DFT results

ordered Si₀.₅Ge₀.₂₅Sn₀.₂₅ (P4̄m2), under biaxial strain of -0.5% in the (110) plane by PET-MAD-S 1.6 (machine-learned potential) (remark: without LO-TO splitting) -> highest zone-center phonon frequency 379 cm-1
magnesium orthosilicate (Fd3̄m), applied [001]–[110] shear of +3.6% by MACE-MPA-0 (machine-learned potential) (remark: without LO-TO splitting) -> highest zone-center phonon frequency 777 cm-1; vs lab value: unstrained Mg2SiO4 (Fd-3m): highest zone-centre phonon 834 cm⁻¹ (Raman)
B₄N₃P (P6̄m2) by PET-MAD-S 1.6+D3(BJ) (machine-learned potential) (remark: without LO-TO splitting) -> highest zone-center phonon frequency 1695 cm-1
ordered Ga₀.₅Al₀.₅Sb (P3m1), +1.5% strain applied along the [11̄00] axis by DFT-LDA (remark: without LO-TO splitting) -> highest zone-center phonon frequency 319 cm-1